First-principles data

r²SCAN+rVV10 gives Ba2CaSb2 [Pnma] an enthalpy of formation of -1.3 eV per atom.
DFT-r2SCAN predicts that Hf2TiO6 [Pbcn] has an enthalpy of formation of -3.6 eV per atom.
r²SCAN+rVV10 predicts that KMgHF2 [P-3m1] has an enthalpy of formation of -2.5 eV per atom.
HSE06+D3 predicts that platinum disulfide (PtS2) [P-3m1] has an enthalpy of formation of -0.4 eV per atom. Measurements on it find a formation enthalpy of -110.5 kJ/mol (298 K).
r²SCAN+rVV10 gives NaN3 [C2/m] an enthalpy of formation of -0.2 eV per atom. Measurements on NaN3 (R-3m) find a formation enthalpy of 21.7 kJ/mol (298.15 K).
r²SCAN+D4 predicts that Al4O3(AsO4)2 [P-1] has an enthalpy of formation of -2.5 eV per atom.
DFT-HSE06 gives lithium niobate (LiNbO3) [P31c] an enthalpy of formation of -2.6 eV per atom. Measurements on LiNbO3 (rhombohedral, R3c) find a formation enthalpy of -1342 kJ/mol (powder, 298 K, oxide melt solution calorimetry with thermochemical cycle).
r²SCAN+rVV10 gives PdSiS3 [C2/m] an enthalpy of formation of -0.6 eV per atom.
DFT-r2SCAN predicts that Y3ThN4 [Pm-3m] has an enthalpy of formation of -1.9 eV per atom.
DFT-r2SCAN predicts that Ta2Mo2O11 [C2/m] has an enthalpy of formation of -2.5 eV per atom.
r²SCAN+rVV10 predicts that Sc2GeSe4 [R-3m] has an enthalpy of formation of -1.4 eV per atom.
r²SCAN+U predicts that Ba3VO5 [I4/mcm] has an enthalpy of formation of -2.9 eV per atom.